Simulation summary

Pd2Sn3 (P63/mmc) (-1.5% biaxial strain in the (10-10) plane) was studied in r2SCAN meta-GGA, where its unit-cell parameter c equals 12.93 Å, its density ρ equals 8.890 g/cc, its average nearest-neighbor distance ⟨d_NN⟩ equals 2.722 Å, its distance from tin to the closest atom in its first coordination shell equals 2.688 Å, its longest Sn bond length in the first coordination shell equals 3.496 Å and its strain along the (10-10) plane normal equals 1.809 %.
Within DFT-LDA, TiB3 (R-3m) is found to have a DOS near E_F (about ±0.2 eV) of 0.293 states/eV per atom.
trigonal Mn1 Te4 Ti1 (#164) (biaxially strained by +1.5% in the (0001) plane) was studied in vdW-DF-cx, where its calculated VBM–CBM gap equals 0.0 eV.
Cr4AgHgSe8 (F-43m) (spins parallel) was studied in DFT (PBEsol), where its net magnetization equals 0.8 Bohr magnetons per atom.
Within DFT (PBEsol), monoclinic Ba3 Hf1 P6 Zr2 (#12) is found to have a volume of 24 A^3/atom.
Within optPBE-vdW, monoclinic Bi2 O8 Pd1 Pt1 (#10) is found to have a DOS near E_F (about ±0.4 eV) of 0.388 states/eV per atom.
Within MACE-MPA-0 (machine-learned potential), rhombohedral Cr2 O8 Sr3 (#166) is found to have a volume of 14 A^3/atom. Experiment gives it a volume of 13.89 Å³/atom (diffraction).
Within DFT (PBEsol), monoclinic ordered In0.2Ga0.2Al0.6Sb (#8) (biaxially strained by +1.6% in the (001) plane) is found to have a volume of 31 A^3/atom.